Calculated properties

trigonal ZnCdMg₂O₄ (space group P3m1), under 6 GPa pressure by DFT-LDA => average volume per atom 12.0 A^3/atom
4H-silicon carbide, -2.4% [0001] uniaxial strain by DFT (PBE) => average volume per atom 10.3 A^3/atom; vs observed: unstrained SiC (R3m): volume = 10.33 Å³/atom (diffraction)
SnS₂ (tin disulfide), atomically thin sheet, uniaxially strained by +4% along a shortest lattice vector, transverse dimensions unchanged by r2SCAN+D3(BJ) => calculated lowest direct bandgap 2.147 eV
SrCaTi2O6 (space group I-42m), +1.6% biaxial strain in the (001) plane by rigid-ion Morse (force field) => average volume per atom 11.9 A^3/atom
hexagonal In₂TeSe (space group P6₃mc) by DFT-LDA => second-order elastic constant C44 7.82 GPa, Poisson's ratio (Voigt–Reuss–Hill average) 0.286
monoclinic Cd₇SeSTe₅ (space group Cm) by Stillinger-Weber (force field) => average volume per atom 31.6 A^3/atom
LaMnSi (space group P4/nmm), spins alternating (110) planes by r2SCAN meta-GGA => DOS within ~0.4 eV of E_F 0.666 states/eV per atom, maximum site-projected spin moment 3.043 Bohr magnetons; vs observed: LaMnSi (P4/nmm): ordered moment = 3.27 μB (for Mn, at 1.4 K, by neutron diffraction, on a polycrystal)
trigonal Sn₃S₄Se₂ (space group P3̄m1), (0001)-plane biaxial strain: +1.5% by DFT-LDA => direction-averaged hole mass m_h (harmonic mean) 0.547 m_0